* monoclinic TiVO₄ (space group #11), (010) surface plane, 3.7-Å-thick slab: DFT-HSE06 mean distance to the nearest neighbour 1.780 Å, distance between the film's outermost nuclei 2.399 Å, shortest distance between two atoms 1.758 Å
* CdSn4Se5 (space group I4/m), (110) surface, 13.2 Å film: DFT-PBEsol ionization potential 4.18 eV
* orthorhombic Rh₂B (space group #58), (001) surface plane, 7.9-Å-thick slab: HISS+SOC (remark: doubtful: it includes the strain energy of another functional's geometry) surface energy 2.72 J/m2
* Hf2ZrSnS8 (space group C2/m), sheet, 3 layers: rVV10 hole mass (harmonic mean over directions) 8.167 m_e
* NpCuPO (space group P4/nmm), neutral O vacancy, 32-atom cell, from the pure elements: MACE-MPA-0 (machine-learned potential) formation energy 5.01 eV
* fct FePt: DFT-PBEsol lattice constant a 2.691 Å, lattice constant c 3.711 Å [expt.: a = 2.724, c = 3.72 Å (X-ray diffraction)]
* cubic MnFe₂Ge (space group #216), (110) surface plane, 4.0-Å-thick slab: DFT (LDA) (remark: doubtful: it includes the strain energy of another functional's geometry) surface energy 2.54 J/m2
* monoclinic NaBaScSi₂O₇ (space group #11), nitrogen on the oxygen site (N_O) (site 1 of 5), 1 of 14 replaced: DFT-HSE06 substitution energy 5.14 eV